First-principles data

According to r2SCAN+D3(BJ)-ATM+SOC, the rhombohedral ordered Sc0.4In0.6N(11-20) surface (space group R3m) (5.2 Å film) has an electron affinity χ of 3.60 eV.
According to r2SCAN meta-GGA, monoclinic intermetallic Pd2Cu2Sn (space group C2/m) has a unit cell dimension a of 8.243 Å, a unit cell dimension b of 4.009 Å, a length of lattice vector c of 5.867 Å, a mass per unit volume of 10.29 g/cm^3, an average distance from each atom to its closest neighbor of 2.624 Å and an average distance d_avg from Sn to the 12 nearest atoms of 2.773 Å.
According to vdW-DF, a neutral Ta vacancy (site 1 of 5) in Ta14WMo (space group P4/mmm) (32-atom cell) has an electronic density of states near the Fermi level (within about 0.4 eV) of 1.155 states/eV per atom.
According to DFT-LDA, monoclinic intermetallic Sr2Ag2In (space group C2/c) has an electronic density of states near the Fermi level (within about 0.2 eV) of 0.584 states/eV per atom.
At the HSE06 hybrid DFT level, the (110) surface of RuPdZnGa (space group F-43m) (6.4 Å film) shows a calculated band gap of 0.00 eV.
According to HSE06 hybrid DFT, barium-site lead (site 2 of 2) in monoclinic barium bismuth niobium oxide (Ba2BiNbO6) (space group C2/c) (1 in 8) has a calculated widest band gap in the vicinity of the Fermi level of 3.914 eV and a calculated HOMO-LUMO gap of 3.914 eV. Experiment gives Ba2BiNbO6 (double perovskite, R-3) a band gap of 2.8 eV (film, 300 K, UV-vis-NIR absorption).
According to r2SCAN meta-GGA, a neutral manganese-on-titanium antisite defect in monoclinic titanium manganese oxide (TiMnO4) (space group P2/c) (24-atom cell) (remark: not the ground state) has a net spin magnetic moment per cell of 15 Bohr magnetons and a highest spin magnetic moment among all atomic sites of 2.660 Bohr magnetons.
According to DFT-LDA, rhombohedral intermetallic Mg3Ni2In2 (space group R-3m) has an electronic density of states near the Fermi level (within about 0.2 eV) of 0.325 states/eV per atom.
According to r2SCAN+SOC, tetragonal intermetallic Pt9AuCu2 (space group P4/mmm) has an electronic density of states near the Fermi level (within about 0.4 eV) of 0.857 states/eV per atom.
According to PET-MAD-S 1.6 (machine-learned potential), triclinic Pd2SiGe5P4 (space group P1) has a speed of sound (shear waves, polycrystal) of 3.126 km/s and a Θ_D (elastic) of 390.8 K.
According to r2SCAN meta-GGA, a neutral carbon interstitial in tetragonal intermetallic Ba2SrIn (space group P4mm) (32-atom cell, from the pure elements) has a defect formation enthalpy ΔH_f of 0.78 eV.
According to rev-vdW-DF2, a neutral Se vacancy (site 5 of 7) in Hf3ZrSe7Te (space group P3m1) (36-atom cell) has an electronic density of states near the Fermi level (within about 0.4 eV) of 0.343 states/eV per atom.
At the optB88-vdW level, a neutral germanium vacancy (4-fold site) in tetragonal calcium silver zinc germanide (Ca2AgZn4Ge3) (space group P-4m2) (30-atom cell) (remark: doubtful: the cell's symmetry or starting geometry may have kept it from a lower structure) shows an electronic density of states near the Fermi level (within about 0.4 eV) of 0.356 states/eV per atom.
At the r2SCAN meta-GGA level, the cubic intermetallic MgSc2Ir(110) surface (space group Fm-3m) (4.7 Å film) shows an electronic density of states near the Fermi level (within about 0.2 eV) of 1.302 states/eV per atom.
At the r2SCAN meta-GGA level, the (11-20) surface plane of rhombohedral strontium platinum nickel oxide (Sr2PtNiO6) (space group R-3) (5.6 Å film) shows an average distance from each atom to its closest neighbor of 1.981 Å, a slab thickness between the outermost nuclei of 5.104 Å and a separation of the closest pair of atoms of 1.738 Å.
According to r2SCAN meta-GGA, the orthorhombic intermetallic Ag4Cu(100) surface (space group Cmcm) (4.0 Å film) has an E_surf of 1.10 J m-2.
At the HSE06 hybrid DFT level, Rh substituting for Ti in geikielite (MgTiO3) (space group R-3) (1 in 8) shows a calculated widest band gap in the vicinity of the Fermi level of 2.101 eV, a calculated HOMO-LUMO gap of 1.829 eV, a net spin magnetic moment per cell of 1 Bohr magnetons and a highest spin magnetic moment among all atomic sites of 0.728 Bohr magnetons. In the lab, undoped MgTiO3 (geikielite, R-3) shows a band gap of 3.7 eV.
According to r2SCAN+SOC, the tetragonal intermetallic RhCu5(110) surface (space group P4/mmm) (11.0 Å film) has an electronic density of states near the Fermi level (within about 0.2 eV) of 0.716 states/eV per atom.
At the HSEsol level, MgHgZnS3 (space group Imm2) shows a calculated band gap of 2.14 eV.
According to HISS, the (001) surface plane of monoclinic potassium technetium oxide (KTcO3) (space group P2_1/m) (19.6 Å film) has an electron affinity χ of 2.06 eV.
At the TM level, hexagonal intermetallic LaYNi4Ga2 (space group P-6m2) shows an electronic density of states near the Fermi level (within about 0.4 eV) of 0.667 states/eV per atom.
At the HSE06 hybrid DFT level, a neutral gallium vacancy (site 3 of 3) in orthorhombic gallium aluminum arsenide (Ga6AlAs7) (space group Imm2) (28-atom cell) shows a calculated widest band gap in the vicinity of the Fermi level of 0.931 eV and a calculated HOMO-LUMO gap of 0.000 eV.
According to r2SCAN+D3(BJ), indium-site germanium in triclinic InAl3B2P6 (space group P1) (1 in 4) has a calculated widest band gap in the vicinity of the Fermi level of 0.935 eV and a calculated HOMO-LUMO gap of 0.000 eV.
At the DFT-LDA level, the (001) surface of LaVO4 (space group I41/a) (5.9 Å film) shows an electron affinity χ of 3.76 eV.